Computed values

## wurtzite MgO [P63mc], -1% biaxial strain in the (10-10) plane
PET-OMAD-S (machine-learned potential) results
remark: without LO-TO splitting
highest zone-center phonon frequency: 530 cm-1
measured: unstrained MgO (rocksalt, Fm-3m): highest zone-centre phonon 396.5 cm⁻¹ (single crystal, 295 K, infrared reflectance)

## Mn₂GaAl [Pmmm], alternating spin-up and spin-down (010) planes
GGA-PBE results
calculated band gap: 0.00 eV

## Sb₄S₃Te₃ [R3m]
HSE results
remark: doubtful: the step to a band edge, which was taken from another method's bands, may not hold here
calculated band gap: 0.24 eV

## Li4CuCoO4 [P2/m], +1% biaxial strain in the (001) plane
GGA-PBE results
lattice constant a: 5.336 Å
lattice constant b: 2.840 Å
lattice constant c: 6.641 Å
density: 3.676 g/cm³
mean distance to the nearest neighbour: 1.952 Å
shortest distance from Co to its first shell of neighbours: 1.905 Å

## Ti₃GeO₈ [Cmmm], -1.2% equibiaxial strain in (010)
GFN1-xTB (tight binding) results
volume: 9.1 Å³/atom

## IrPtS2Te2 [Cm]
LDA results
volume: 19.8 Å³/atom

## ZrTi₃N₄ [I4/mmm]
GGA-PBEsol results
density: 6.016 g/cm³
mean distance to the nearest neighbour: 2.138 Å
lattice constant a: 4.318 Å
lattice constant c: 17.22 Å

## WS₂ [P6₃/mmc], +3% equibiaxial strain in (0001)
PW91 results
calculated smallest direct gap: 1.468 eV
measured: unstrained WS2 (P63/mmc): smallest direct gap 2.0 eV (300 K, A exciton transition energy, exciton binding not added)